According to Stillinger-Weber (force field), CdHgSe2 [No. 160] has a volume of 27.9 Å³/atom.
At the DFT-PBE level, VTaSe4 [No. 65] (-1.5% [001] uniaxial strain) shows a volume of 22.7 Å³/atom.
At the rigid-ion Morse (force field) level, Ba2ZrTiO6 [No. 123] ((001) plane strained biaxially by -2%) shows a volume of 13.4 Å³/atom.
According to PET-OMAD-S (machine-learned potential), SnGeTe2 [No. 227] has a volume of 28.2 Å³/atom.
According to DFT-PBE, δ-WN [P-6m2] has a volume of 10.4 Å³/atom. Experimentally, WN (P-6m2) has a volume of 10.23 Å³/atom (diffraction).
At the rSCAN level, α-LiAlO2 [No. 166] ((0001) plane strained biaxially by +1.2%) shows a volume of 8.1 Å³/atom. Experimentally, unstrained LiAlO2 (P41212) has a volume of 10.43 Å³/atom (345 K, diffraction).
At the DFT (LDA) level, Ni [No. 225] shows a volume of 10.1 Å³/atom. Experiment gives Ni (Fm-3m) a volume of 10.94 Å³/atom (293 K, diffraction).
According to PBE+D3(BJ), 1T'-TaTe2 [C2/m] (+0.8% biaxial strain in the (001) plane) has a volume of 25.5 Å³/atom. When unstrained TaTe2 (C2/m) is measured, the volume is 26.32 Å³/atom (diffraction).